Computed values

DFT (r2SCAN) predicts that In2Al3P4As (space group R3m) has a mean electron mass of 0.35 electron masses.

rigid-ion Morse (force field) predicts that bunsenite (nickelous oxide) (at 20 GPa) has a volume of 8.5 Å³ per atom. Experimentally, NiO (Fm-3m) at ambient pressure has a volume of 9.08 Å³/atom (diffraction).

PBE+D3(BJ) predicts that ordered AlP0.25As0.75 (space group Cm) (remark: without LO-TO splitting) has a top optical phonon of 420 cm⁻¹.

DFT (PBE) gives HgPbSTe (space group P4/mmm) (at 1.5 GPa) a lattice constant a of 4.162 Å, a lattice constant c of 6.415 Å, a density of 8.480 g/cm³, a mean distance to the nearest neighbour of 2.943 Å and a mean distance from the Pb site to its 6 nearest neighbours of 3.031 Å.

EAM (force field) predicts that Fe2CoPd (space group P4/mmm) has a volume of 12.4 Å³ per atom.

SevenNet-l3i5 (machine-learned potential) predicts that La2LuScO6 (space group P-6m2) has a lowest optical phonon at the zone centre (negative if imaginary) of 67.63 cm⁻¹.

DFT (PBE) predicts that Sr2AgAuP2 (space group P-6m2) has an energy of formation of -0.85 eV per atom.

SevenNet-l3i5 (machine-learned potential) gives LiVS2 (lithium vanadium disulfide) (space group C2/m) a volume of 15.2 Å³ per atom. As measured, LiVS2 (P-3m1) has a volume of 15.19 Å³/atom (diffraction).

DFT (r2SCAN) gives InSbS4 (space group Cmmm) an energy of formation of -0.24 eV per atom.

PW91 gives TlPbI3 (thallium lead triiodide) (space group Pm-3m) (at 2 GPa) a calculated smallest direct gap of 0.913 eV. Measurements on TlPbI3 (Cmcm) find an optical gap of 2.17 eV (at an unstated temperature, by optical absorption, on a single crystal).

DFT (LDA) gives TiSe2 (titanium(IV) selenide) (space group P4_2/nmc) (at 4 GPa) a calculated band gap of 0.00 eV. Experiment gives TiSe2 (1T, normal state (1x1x1), P-3m1) at ambient pressure a band gap of 0.07 eV (300 K, earlier equilibrium experiments).

WC predicts that AlB2-type hafnium diboride has a density of states within about 0.2 eV of the Fermi level of 0.092 states/eV per atom.

DFT (PBEsol) gives Bi2PbHfO6 (space group Pmm2) an energy of formation of -1.75 eV per atom.

RPBE gives a sheet of GaS a mean electron mass of 0.23 electron masses.

HSE03 predicts that CuSbZr2O6 (space group P4/mmm) has a calculated smallest direct gap of 2.049 eV.

DFT (PBE) gives Fe3NiN (space group Pm-3m) (at 6 GPa) a net moment of 1.28 μB per atom. Experiment gives Fe3NiN (Pm-3m) at ambient pressure a saturation moment per atom of 1.44 μB.

DFT (PBE) gives GaAlO3 (space group R-3) a volume of 9.5 Å³ per atom.

r2SCAN+rVV10 gives BiSb3Se3Te3 (space group R3m) (remark: doubtful: it includes the strain energy of another functional's geometry) an energy of formation of -0.25 eV per atom.

PBE+U predicts that Ba2NiWO6 (space group Fm-3m) has a net moment of 0.00 μB per atom.

DFT (PBEsol) gives AgCu3As4S4 (space group Pm) (-2% biaxial strain in the (001) plane) a lattice constant a of 5.384 Å, a lattice constant b of 3.718 Å, a lattice constant c of 11.64 Å, a density of 5.176 g/cm³, a mean distance to the nearest neighbour of 2.272 Å and a shortest distance from Cu to its first shell of neighbours of 2.238 Å.

PBE+D3(BJ) predicts that Be2AsI (space group P3m1) has an elastic constant C13 of 4.68 GPa, an elastic constant C33 of 42.17 GPa, an elastic constant C44 of 9.46 GPa and a Poisson's ratio (Hill average) of 0.246.

optB88-vdW gives WMoS2Se2 (space group P3m1) a bulk modulus of 55 GPa.

DFT (LDA) predicts that Sr3Si2As4 (space group C2/c) has a calculated smallest direct gap of 0.831 eV.

PBE+U gives CsFeNb2O7 (space group Pmc2_1) a lattice constant a of 11.34 Å, a lattice constant b of 5.205 Å and a lattice constant c of 5.385 Å.